Simulation summary

[linear response in PBEsol] AlB2-type YB2 [P6/mmm]: electron-phonon coupling λ = 0.38
[linear response in PBEsol] PdSrC3 [No. 191]: electron-phonon coupling λ = 0.37
[linear response in PBEsol] CuHf2 [No. 140]: electron-phonon coupling λ = 1.27
[linear response in PBEsol] A15 Nb3Pt [Pm-3n]: electron-phonon coupling λ = 1.53
[linear response in PBEsol] LiCaAuSn [F-43m]: electron-phonon coupling λ = 0.14
[linear response in r2SCAN] TcZr2Y2H6 [No. 139]: electron-phonon coupling λ = 0.24
[linear response in PBEsol] Hf2SbTe [P-6m2]: electron-phonon coupling λ = 0.48
[linear response in PBEsol] AuNaSi [No. 44]: electron-phonon coupling λ = 0.31
[linear response in PBEsol] AgPd3Sr2 [No. 194]: electron-phonon coupling λ = 0.17
[linear response in PBEsol] Be2LaCaSi2 [No. 164]: electron-phonon coupling λ = 0.37
[linear response in PBEsol] Tc2MoTi [No. 225]: electron-phonon coupling λ = 0.22
[linear response in r2SCAN] Hf3Ir3GeSi2 [P-62m]: electron-phonon coupling λ = 0.62
[linear response in r2SCAN] Pd2ThGe2 [No. 129]: electron-phonon coupling λ = 0.46
[linear response in PBEsol] Hg3Li [No. 221]: electron-phonon coupling λ = 0.89
[linear response in PBEsol] MgPd2Cu [I4/mmm]: electron-phonon coupling λ = 0.10
[linear response in PBEsol] zinc-blende PdH: electron-phonon coupling λ = 0.34
[linear response in PBEsol] Ti2H5 [No. 166]: electron-phonon coupling λ = 0.40
[linear response in PBEsol] RhRuTi2 [No. 225]: electron-phonon coupling λ = 0.73
[linear response in PBEsol] Li4H [R-3m]: electron-phonon coupling λ = 0.55
[linear response in PBEsol] Be5Nb [No. 191]: electron-phonon coupling λ = 0.49
[linear response in PBEsol] Cu3Au-type Au3Pd: electron-phonon coupling λ = 0.11
[linear response in PBEsol] Zr3Ru3As2P [P-62m]: electron-phonon coupling λ = 1.00
[linear response in PBEsol] Rh6CaSb4 [No. 187]: electron-phonon coupling λ = 0.30
[linear response in r2SCAN] calcium-intercalated graphite (CaC6): electron-phonon coupling λ = 0.85 [expt.: electron–phonon coupling constant 0.71 (by McMillan's formula, McMillan formula)]